* Ta-W-Mn compound Ta<sub>5</sub>WMn<sub>4</sub> (P4/mmm), under 6 GPa: hybrid DFT (HSE06) theoretical band-gap energy 0.00 eV
* Ga7AlTe2Se6 (P3m1), +2% uniaxial strain along [1-100], other dimensions held: AK13 orientationally averaged effective hole mass (harmonic average) 0.670 m0
* MgHg3Se4 (Pc), +1% uniaxial strain along [001]: hybrid DFT (HSE06) theoretical band-gap energy 0.59 eV
* Ti-Mo compound TiMo (Pmmn): hybrid DFT (HSE06) Debye temperature derived from elastic moduli 433.7 K
* Cu-Ni-Sn compound Cu<sub>2</sub>NiSn (P4/mmm): MACE-MPA-0 (machine-learned potential) lowest optical phonon frequency at Γ (imaginary shown as negative) 100.3 cm^-1
* Li2PtAl (F-43m): PET-OMat-S (machine-learned potential) G<sub>VRH</sub> 37.13 GPa, VRH-averaged elastic modulus E 97.04 GPa, single-crystal elastic constant C11 109.4 GPa, single-crystal elastic constant C12 70.85 GPa, single-crystal elastic constant C44 57.49 GPa, isotropic Poisson ratio (VRH) 0.307
* lithium nitridoferrate(II) (Immm): DFT (LDA) (remark: doubtful: this method may have relaxed the cell to another structure than the given one) magnetic moment per atom 0.00 μ_B/atom
* rubidium germanium trichloride (R-3): DFT-PBEsol V/N 34.9 Å3/atom [observed: RbGeCl3 (P21/m): volume = 30.86 Å³/atom (diffraction)]
* Mn-Al compound Mn<sub>2</sub>Al (I4/mmm), (110) in-plane biaxial strain of +1%: hybrid DFT (HSE06) average DOS within approximately ±0.2 eV of the Fermi level 0.765 states/eV per atom, average v<sub>F</sub> 3.253 10⁵ m/s, energy relative to the unstrained structure 2.330 meV per atom, average in-plane normal stress (+ tensile, − compressive) 3.926 GPa
* elpasolite YNaCs<sub>2</sub>Br<sub>6</sub> (Fm-3m), (001) in-plane biaxial strain of +0.8%: BLYP energy relative to the unstrained structure 0.537 meV per atom, average in-plane normal stress (+ tensile, − compressive) 0.263 GPa
* PtSnSSe<sub>3</sub> (Pm): rVV10 G<sub>VRH</sub> 24.24 GPa, VRH-averaged elastic modulus E 61.52 GPa, isotropic Poisson ratio (VRH) 0.269
* NiGeOS (P4/nmm): rev-vdW-DF2 theoretical band-gap energy 0.00 eV
* Mn-Fe-Al compound Mn<sub>2</sub>Fe<sub>5</sub>Al (I4/mmm): DFT-PBEsol bulk modulus B<sub>0</sub> 212 GPa
* Mo-Rh-Ga compound MoRh<sub>6</sub>Ga (P4/mmm): hybrid DFT (HSE06) (remark: without LO-TO splitting) ω<sub>max</sub>(Γ) 261 cm^-1
* ZrP<sub>2</sub>O<sub>6</sub>H<sub>2</sub> (P-3m1), biaxially strained by +1.6% in the (0001) plane, cell otherwise fixed: rev-vdW-DF2 energy relative to the unstrained structure 3.968 meV per atom, average in-plane normal stress (+ tensile, − compressive) 3.539 GPa
* Lu-Co-Ga compound LuCoGa<sub>5</sub> (P4/mmm), ε_[110] = +0.8%, uniaxial: DFT-PBEsol average DOS within approximately ±0.2 eV of the Fermi level 0.276 states/eV per atom, energy relative to the unstrained structure 0.361 meV per atom, applied uniaxial stress (σ > 0 for tension) 1.026 GPa